Computed values

Formula	Symmetry	Functional	Compression modulus [GPa]	measured
auricupride (AuCu₃)	-	DFT-PBE	142	bulk modulus = 152 GPa
MgAl2O4 spinel	Fd-3m	SCAN	206	bulk modulus = 197.9 GPa (cubic)
Ta4AlC3	P63/mmc	PET-OMAD, Reuss's bound at 300 K, on a structure that the potential relaxed and DFT didn't	219	bulk modulus = 260 GPa
cerium ruthenium silicide (CeRu₂Si₂)	I4/mmm	BLYP, Reuss's bound, as under hydrostatic pressure	101	-
scheelite-type barium tungstate	-	DFT-r2SCAN	64	bulk modulus = 57 GPa
antifluorite Na2S	Fm-3m	vdW-DF-cx	28	bulk modulus = 49.4 GPa (antifluorite, isothermal, literature value used as model input)
monoclinic zirconia	P2₁/c	r2SCAN+D4	180	bulk modulus = 187 GPa (single crystal, average of single-crystal elastic constants from Brillouin scattering)
iron carbide (Fe₇C₃)	Pnma	PET-OMat, Reuss's bound at 300 K, on a structure that the potential relaxed and DFT didn't	237	Fe7C3 (phase not stated): bulk modulus = 186 GPa (300 K, ferromagnetic, from 0-7 GPa compression fit, powder X-ray diffraction)
CsTi3Bi5	P6/mmm	r2SCAN+rVV10, Reuss's bound, as under hydrostatic pressure	25	-
MgFe2O4	Imma	r2SCANh	190	MgFe2O4 (spinel, Fd-3m): bulk modulus = 170.5 GPa (300 K, powder XRD equation of state)
hexagonal La2O3	P-3m1	PBE+D3	119	bulk modulus = 113 GPa (powder, high-pressure equation of state)
zinc selenide	-	BEEF-vdW	53	bulk modulus = 62 GPa (zincblende, ultrasonic)
YAB (YAB)	-	vdW-DF2	179	-
zinc-blende copper(I) bromide	-	PET-MAD, Reuss's bound at 300 K, on a structure that the potential relaxed and DFT didn't	50	bulk modulus = 39 GPa (zincblende)
Ca₃Cr₂O₁₂Si₃	Ia3̄d	r2SCAN+U, Reuss's bound at 300 K	155	bulk modulus = 164.2 GPa (polycrystal, 300 K, X-ray compression)
rock-salt HfN	Fm-3m	vdW-DF2	240	bulk modulus = 306 GPa (rock salt)
CoSb3	Im-3	vdW-DF-cx	94	bulk modulus = 95 GPa (skutterudite (CoAs3 type), powder, high-pressure XRD)
gamma-germanium nitride	Fd3̄m	r2SCAN0	280	bulk modulus = 296 GPa (γ)
calcium hydroxide	P3̄m1	rev-vdW-DF2	37	bulk modulus = 33 GPa
Na₃Li(SO₄)₂·6H₂O	R3c	optB88-vdW	34	-
α-tin selenide	-	vdW-DF2	18	bulk modulus = 31 GPa (isothermal)
jadarite B₃HLiNaO₈Si	-	AM05	51	-
layered lithium cobalt oxide	R3̄m	r2SCAN+D4	167	bulk modulus = 149 GPa
Sr(NO3)2	Pa-3	HSEsol	36	bulk modulus = 33.66 GPa (293 K, from ultrasonic elastic constants)
NiSO₄·H₂O	C2/c	optB86b-vdW	71	bulk modulus = 63.4 GPa (single crystal, single-crystal XRD in a diamond-anvil cell to 2.3 GPa)
chalcopyrite zinc silicon phosphide	-	rev-vdW-DF2	87	bulk modulus = 97.5 GPa (powder)
wolframite indium tantalate	P2/c	PBEsol, Reuss's bound at 300 K, on the crystal relaxed again in that	176	bulk modulus = 179 GPa (powder, X-ray diffraction under pressure)
silver gold telluride (AgAuTe₄)	P2/c	r2SCAN+rVV10, Reuss's bound at 300 K	32	bulk modulus = 41.1 GPa (low-pressure monoclinic P2/c, single crystal, 300 K, high-pressure XRD)
bismuthinite (bismuth sulfide)	Pnma	vdW-DF3-opt2, Reuss's bound, as under hydrostatic pressure	37	bulk modulus = 38.9 GPa (powder, pressure-volume equation of state)
NaSi3BO8	P-1	r2SCAN+rVV10, Reuss's bound, as under hydrostatic pressure	74	bulk modulus = 68.7 GPa (triclinic feldspar, B ordered in T1o, high-pressure powder X-ray diffraction)
CuMnO2	C2/m	BEEF-vdW, Reuss's bound, as under hydrostatic pressure	78	bulk modulus = 116 GPa (monoclinic distorted delafossite, powder, synchrotron XRD in diamond anvil cell)
pyrite-type platinum diarsenide	-	AM05	155	bulk modulus = 224 GPa (cubic pyrite, powder, synchrotron X-ray diffraction in diamond anvil cell)